Simulation summary

At the WC level, Ca2AsCl in R-3m shows a calculated band gap of 1.23 eV.
According to GGA-PBE, cubic Nb3Sn has a density of states within about 0.4 eV of the Fermi level of 1.075 states/eV per atom.
At the r²SCAN level, cubic TiWTaAl in #216 shows a longitudinal speed of sound in a polycrystal of 4.910 km/s, a transverse speed of sound in a polycrystal of 2.355 km/s and an elastic Debye temperature of 311.4 K.
According to GGA-PBEsol, tetragonal BaAl2Si2 in #139 has a volume of 21.3 Å³ per atom. In experiments on BaAl2Si2 (Pnma), the volume is 23.12 Å³/atom (10 K, diffraction).
At the PBE+SOC level, hexagonal HfTaN2 in #187 (on the lattice of HfMoN2) shows a density of states within about 0.2 eV of the Fermi level of 0.287 states/eV per atom and a mean Fermi velocity of 5.179 10⁵ m/s.
At the PET-OMAD-S (machine-learned potential) level, wurtzite ZnO (remark: without LO-TO splitting) shows a highest zone-center phonon of 524 cm⁻¹. Experiment gives ZnO (P63mc) a highest zone-centre phonon of 551.7 cm⁻¹ (single crystal, 10 K, inelastic neutron scattering).
At the GGA-PBEsol level, hexagonal LiNbO2 in #194 shows a lowest optical phonon at the zone centre (negative if imaginary) of 70.31 cm⁻¹.
According to vdW-DF, antifluorite Li2Te (+2.4% uniaxial strain along [111], other dimensions held) has a hole mass (harmonic mean over directions) of 0.543 m_e, an energy relative to the unstrained cell of 2.370 meV/atom and a uniaxial stress, positive in tension of 1.045 GPa.
According to GGA-PBE, cubic perovskite CsHgF3 (at 10 GPa) (remark: doubtful) has a hole mass (harmonic mean over directions) of 0.842 m_e.
According to GGA-PBEsol, rhombohedral LaAlO3 in #167 has a lowest optical phonon at the zone centre (negative if imaginary) of 30.10 cm⁻¹, a mean lattice thermal conductivity at 300 K of 7.696 W/(m K), a lattice thermal conductivity across the c axis at 300 K of 7.015 W/(m K), a lattice thermal conductivity along the c axis at 300 K of 9.057 W/(m K) and a mean lattice thermal conductivity at 300 K with a single isotope of each element of 7.703 W/(m K). Experimentally, it has a thermal conductivity of 32 W/(m K) (single crystal, substrate at superconducting YBCO bolometer operating temperature) and a thermal conductivity of 11.5 W/(m K) (295 K, dc heated bar).
According to PET-OMat-S+D3(BJ) (machine-learned potential), ZrNCl in R-3m has a volume of 17.1 Å³ per atom. Experimentally, it has a volume of 17.29 Å³/atom (diffraction).
At the GGA-PBEsol level, rhombohedral CaHgO2 in #166 shows a static dielectric constant of 7.8.
At the PET-OMAD-S (machine-learned potential) level, B2 CuSc in #221 shows a volume of 16.5 Å³ per atom. Experiment gives it a volume of 17.26 Å³/atom (diffraction).
According to GGA-PBEsol, AuGa2 in Fm-3m (+3% biaxial strain in the (001) plane) (remark: doubtful) has an energy relative to the unstrained cell of 9.050 meV/atom.
According to GW (G0W0 from PBE), wurtzite BP in P63mc (+2% uniaxial strain along [0001]) has a calculated band gap of 1.71 eV. Measurements on unstrained BP (F-43m) find a band gap of 2.0 eV (298 K).
According to GGA-PBEsol, CsCl-type MgRh in #221 has a bulk modulus of 129 GPa.